Computed values

| Formula | Symmetry | System | lab value | Method | Remark | Result |
|---|---|---|---|---|---|---|
| Ruddlesden-Popper Ba2SnO4 | I4/mmm | +3% biaxial strain in the (110) plane | unstrained Ba2SnO4 (I4/mmm): volume = 16.17 Å³/atom (diffraction) | MACE-MPA-0 (machine-learned potential) | - | volume 17.7 Å³/atom |
| PtInSn | F-43m | - | - | DFT (PBEsol) | - | lattice constant a 6.403 Å; density 10.84 g/cm³; mean distance to the nearest neighbour 2.773 Å |
| hcp Co | #194 | ε_biax = -0.8% in the (0001) plane | unstrained Co (α, hP2, P63/mmc): a = 2.507, c = 4.069 Å (298 K); unstrained Co (ε, hexagonal, P63/mmc): density = 8800 kg/m³ | DFT (PBE) | - | lattice constant a 2.471 Å; lattice constant c 4.049 Å; density 9.138 g/cm³; mean distance to the nearest neighbour 2.471 Å; shortest distance from Co to its first shell of neighbours 2.471 Å; longest distance from Co to its first shell of neighbours 2.477 Å |
| LiAg3Cl2Br2 | #99 | ε_[100] = -1%, uniaxial | - | PBE+SOC | - | computed smallest direct gap 2.493 eV |
| zinc-blende SiGe | F-43m | - | - | MACE-MPA-0 (machine-learned potential) | - | volume 21.7 Å³/atom |
| Ge2ZrTiO6 | #25 | - | - | DFT (PBE) | - | volume 13.5 Å³/atom |
| PbGe2C3 | #156 | - | - | DFT (PBE) | - | volume 14.6 Å³/atom |
| MnFe | P4/mmm | -4.5% biaxial strain in the (100) plane, other dimensions held | - | DFT-LDA | doubtful | lowest optical phonon at the zone centre (negative if imaginary) 213.2 cm⁻¹ |
| PdAuSn8 | #21 | ε_[010] = +1.6%, uniaxial | - | MACE-MPA-0 (machine-learned potential) | - | volume 25.5 Å³/atom |
| RuCo2Si6 | #164 | - | - | MACE-MPA-0 (machine-learned potential) | - | bulk modulus 173 GPa |
| Be3ZnO4 | #121 | ε_biax = +0.5% in the (001) plane | - | DFT (PBE) | - | volume 8.2 Å³/atom |
| Mn2NiAu | P4/mmm | - | - | PET-OMat-S (machine-learned potential) | - | lowest optical phonon at the zone centre (negative if imaginary) 92.78 cm⁻¹ |
| Ti3VC2N2 | #160 | - | - | PET-OMAD-S (machine-learned potential) | - | lowest optical phonon at the zone centre (negative if imaginary) 153.1 cm⁻¹ |
| monteponite (CdO) | - | - | a = 4.695 Å (rock salt, X-ray diffraction), density = 8150 kg/m³, or 8.15 g/cm³ (cubic, 298 K) | DFT (PBE) | - | lattice constant a 4.762 Å; density 7.901 g/cm³; mean distance to the nearest neighbour 2.381 Å |
| InScO3 | R-3c | - | - | DFT (PBEsol) | - | formation energy -2.51 eV/atom |
| In2GaAlSe6 | #187 | - | - | MACE-MPA-0 (machine-learned potential) | - | volume 25.3 Å³/atom |